DFT results

GGA-PBEsol gives Pb4SSe3 in R-3m a volume of 27.7 Å3/atom.

rev-vdW-DF2 predicts that monoclinic SnPt4Te10 in C2/m (under 3 GPa) has a volume of 25.1 Å3/atom.

GGA-PBEsol predicts that cubic Pu4BiPb3 in Pm-3m (remark: not the ground state) has a volume of 31.2 Å3/atom.

r2SCAN+rVV10 gives orthorhombic carbon diselenide (CSe2) in Pnma a volume of 28.6 Å3/atom.

GGA-PBEsol gives WCrPt6 in Pmm2 a volume of 14.7 Å3/atom.

PET-OMAD-S (machine-learned potential) gives TiAl2 in I41/amd a volume of 15.6 Å3/atom. In the lab, TiAl2 (Cmmm) shows a volume of 16.09 Å³/atom (diffraction).

GGA-PBEsol predicts that trigonal In2AlP2As in P3m1 (ε_biax = -0.8% in the (0001) plane) has a volume of 24.2 Å3/atom.

GGA-PBEsol predicts that tetragonal Li4OBr2 in I4/mmm (ε_biax = -1% in the (110) plane) has a volume of 14.4 Å3/atom.